First-principles data

## BaMnF6 (space group R-3m)
r²SCAN+U results
shear modulus: 27 GPa
Young's modulus: 71 GPa

## Mn$_{5}$Ba$_{2}$N$_{5}$ (space group I4/m, No. 87)
r2SCAN results
net magnetic moment: 0.00 μB/atom

## RuTiTeO$_{7}$ (space group C222$_{1}$, No. 20)
r²SCAN+rVV10 results
remark: the magnetic order is undecided
largest atomic moment: 1.02 μB
magnetisation: 0.22 T
size of the spin polarisation at Fermi level: 99 %
lead of parallel spins over the best other order: 0.0 meV per magnetic atom

## Fe3Ni3Sb4 (space group Pm)
r²SCAN+rVV10 results
remark: the magnetic order is undecided
largest atomic moment: 2.83 μB
magnetisation: 0.56 T
size of the spin polarisation at Fermi level: 21 %
lead of parallel spins over the best other order: 0.0 meV per magnetic atom

## SnCuV$_{2}$ (space group C2/m, No. 12)
r2SCAN results
density: 7.70 g/cm³
energy above competing phases: 28 meV/atom
cohesive energy: 4.22 eV/atom
states at Fermi level: 0.10 per eV per atom

## Mo$_{2}$Zn$_{3}$N$_{4}$ (space group P3m1, No. 156)
r2SCAN results
volume: 11.0 Å³/atom

## Nb$_{2}$TiO$_{4}$ (space group R$\bar{3}$m, No. 166)
r²SCAN+U results
net magnetic moment: 0.00 μB/atom

## RhPd$_{7}$Se$_{8}$ (space group P$\bar{4}$, No. 81)
r2SCAN results
net magnetic moment: 0.00 μB/atom

## CoPd5Te (space group P4/mmm)
r2SCAN results
formation energy: -0.15 eV/atom

## Cr2Zn (space group P-3m1), (10-11) surface
r2SCAN results
work function: 3.70 eV

## PdGe$_{2}$ (space group Pnnm, No. 58)
r2SCAN results
volume: 17.6 Å³/atom

## Hf$_{4}$LiB$_{6}$ (space group P$\bar{6}$m2, No. 187)
r2SCAN results
volume: 12.2 Å³/atom

## FeSrSiO$_{4}$ (space group Pnma, No. 62)
r²SCAN+U results
density: 4.13 g/cm³

## BaCuCdAlSe4(101) slab (space group I-4)
r²SCAN+rVV10 results
remark: perhaps lowered by a distortion
surface energy: 0.57 J/m2

## Cu$_{5}$YS$_{4}$ (space group C2/m, No. 12)
r²SCAN+rVV10 results
density: 5.48 g/cm³

## RuSr$_{3}$NaO$_{6}$ (space group R$\bar{3}$c, No. 167)
r2SCAN results
calculated band gap: 1.63 eV

## Au$_{4}$Ag$_{2}$Ra (space group C2/c, No. 15)
r2SCAN results
volume: 22.7 Å³/atom

## WScMn$_{2}$O$_{6}$ (space group P1, No. 1)
r²SCAN+U results
volume: 11.5 Å³/atom

## SiF$_{4}$ (space group I$\bar{4}$3m, No. 217)
r2SCAN results
volume: 15.5 Å³/atom
lab value: volume = 15.83 Å³/atom (diffraction)

## V3Re4Mn (space group Im-3m), double counting: fixed, bands: r2scan, kelvin: 600
r²SCAN+DMFT at 600 K with a fixed double counting, paramagnetic results
paramagnet's gap by DMFT: 0.0 eV
lasting local moment by DMFT: 1.43 μB
instantaneous local moment by DMFT: 2.31 μB

## Cs4MnFe3O8 (space group P21212)
HSE06 results
net magnetic moment: 0.00 μB/atom

## Fe$_{7}$Ge(021) slab (space group C2/m, No. 12)
r²SCAN+rVV10 results
surface energy: 2.69 J/m2

## MgCrSi (space group P4/nmm)
r2SCAN results
largest atomic moment: 2.73 μB
magnetisation: 0.00 T
size of the spin polarisation at Fermi level: 0.00 %
lead of parallel spins over the best other order: -136 meV per magnetic atom

## Os$_{4}$CoWSc$_{2}$B$_{2}$ (space group P4/mbm, No. 127)
r2SCAN results
formation energy: -0.49 eV/atom

## Nb$_{2}$SnSe$_{4}$ (space group P$\bar{3}$m1, No. 164)
r²SCAN+rVV10 results
remark: the magnetic order is undecided
net magnetic moment: 0.04 μB/atom

## AuCu$_{2}$Ge (space group Pmma, No. 51)
r2SCAN results
volume: 15.8 Å³/atom

## SrSO$_{4}$ (space group C2/c, No. 15)
the learned potential PET-MAD, at its own relaxed structure and not DFT's results
volume in a learned potential, at its own relaxed structure: 14.49 Å³ per atom
formation energy in a learned potential, at its own relaxed structures: -2.421 eV per atom
energy above rivals in a learned potential, at its own relaxed structures: 11 meV per atom
lab value: SrSO4 (Pnma): volume = 12.79 Å³/atom (diffraction); SrSO4 (celestite, Pnma): formation enthalpy = -345.3 kcal/mol, or -2.496 eV/atom (298 K)

## InSn2Sb (space group Pmmn), (110) surface
r²SCAN+rVV10 results
work function: 4.30 eV

## Co$_{4}$GeSi$_{3}$ (space group R3, No. 146)
r2SCAN results
formation energy: -0.34 eV/atom

## AlPdLa$_{3}$S$_{7}$ (space group P6$_{3}$, No. 173), double counting: following, bands: pbesol, kelvin: 600
PBEsol+DMFT at 600 K, paramagnetic results
gap of the paramagnet by DMFT: 0.0 eV
mass enhancement by DMFT: 1.10
electronic heat capacity coefficient γ by DMFT, per formula unit: 4.5 mJ/(mol K²)
paramagnet's largest lasting local moment along one axis by DMFT: 0.11 μB
largest instantaneous local moment along one axis by DMFT: 0.86 μB

## Cd$_{2}$AuRh$_{3}$Y$_{2}$ (space group P$\bar{4}$m2, No. 115)
r²SCAN+rVV10 results
bulk modulus: 129 GPa

## Li6Ti4Te9 (space group P-3m1)
r2SCAN results
density: 4.67 g/cm³
energy above competing phases: 92 meV/atom
cohesive energy: 3.49 eV/atom